{"compound": "HfTiN", "space_group": "Cmmm", "method": "PBE", "volume [Å³ per atom]": 14.0}
{"compound": "Si3GeO8", "space_group": "Pmmm", "system": "+1% uniaxial strain along [100]", "method": "PBEsol", "volume [Å³ per atom]": 8.3}
{"compound": "ZrSi2N4", "space_group": "Pm", "system": "+1% uniaxial strain along [100]", "method": "PET-OMAD-S (machine-learned potential)", "volume [Å³ per atom]": 12.2}
{"compound": "simple cubic Si", "method": "PET-MAD-S 1.6 (machine-learned potential)", "volume [Å³ per atom]": 15.7, "experimental value": "Si (Fd-3m): volume = 20.02 Å³/atom (298 K, diffraction)"}
{"compound": "Sr2TiSnO6", "space_group": "Fm-3m", "system": "at 3 GPa", "method": "vdW-DF-C09", "volume [Å³ per atom]": 12.5}
{"compound": "SrCaRu2O6", "space_group": "I-42m", "system": "-3% uniaxial strain along [110]", "method": "PET-OMat-S (machine-learned potential)", "volume [Å³ per atom]": 11.9}
{"compound": "MoRu5", "space_group": "Cm", "method": "PET-OMat-S (machine-learned potential)", "volume [Å³ per atom]": 14.1}
{"compound": "Ba2OSe", "space_group": "P3m1", "method": "PBE+D3(BJ)", "volume [Å³ per atom]": 35.3}
{"compound": "TiNb2CN2", "space_group": "I4mm", "method": "PBE", "volume [Å³ per atom]": 10.6}
{"compound": "MgZnO2", "space_group": "Cm", "method": "r²SCAN", "volume [Å³ per atom]": 11.8}
{"compound": "Ag2NiSn", "space_group": "Pmmn", "system": "at 10 GPa", "method": "PBEsol", "volume [Å³ per atom]": 15.1}
{"compound": "Ti4CN3", "space_group": "Pmmm", "method": "GFN1-xTB (tight binding)", "volume [Å³ per atom]": 9.4}
{"compound": "Ge2O3", "space_group": "P21/c", "method": "PBE", "volume [Å³ per atom]": 11.4}
{"compound": "Sc2O3", "space_group": "R3m", "system": "-1% uniaxial strain along [1-100]", "method": "rigid-ion Morse (force field)", "volume [Å³ per atom]": 12.6, "experimental value": "unstrained Sc2O3 (Ia-3): volume = 11.96 Å³/atom (diffraction)"}
{"compound": "PbSb", "space_group": "P-6m2", "method": "PBE", "volume [Å³ per atom]": 29.6}
{"compound": "Ir3ZnN", "space_group": "Pm-3m", "method": "PBE", "volume [Å³ per atom]": 13.6}
{"compound": "LaRu3Si2", "space_group": "P6/mmm", "system": "+1.5% uniaxial strain along [0001]", "method": "MACE-MPA-0 (machine-learned potential)", "volume [Å³ per atom]": 17.0, "experimental value": "unstrained LaRu3Si2 (P63/m): volume = 16.55 Å³/atom (diffraction)"}
{"compound": "Ba2PbSnO6", "space_group": "Fm-3m", "method": "WC", "volume [Å³ per atom]": 15.3}
{"compound": "fcc Ag", "method": "PW91", "volume [Å³ per atom]": 17.7, "experimental value": "volume = 16.87 Å³/atom (diffraction)"}
{"compound": "AlTaS4", "space_group": "Cmmm", "system": "-1% uniaxial strain along [100]", "method": "MACE-MPA-0 (machine-learned potential)", "volume [Å³ per atom]": 20.5}
{"compound": "Mo3FeN4", "space_group": "P2/m", "system": "+1.5% uniaxial strain along [010]", "method": "MACE-MPA-0 (machine-learned potential)", "volume [Å³ per atom]": 9.6}
{"compound": "InGaMgO4", "space_group": "R3m", "method": "CHGNet 0.3.0 (machine-learned potential)", "volume [Å³ per atom]": 12.1}
{"compound": "W2MoGe2Si4", "space_group": "Cm", "system": "-3% uniaxial strain along [010]", "method": "MACE-MPA-0 (machine-learned potential)", "volume [Å³ per atom]": 13.9}
{"compound": "WMoN2", "space_group": "P-3m1", "system": "+1.5% uniaxial strain along [1-100]", "method": "PET-OMAD-S (machine-learned potential)", "volume [Å³ per atom]": 9.9}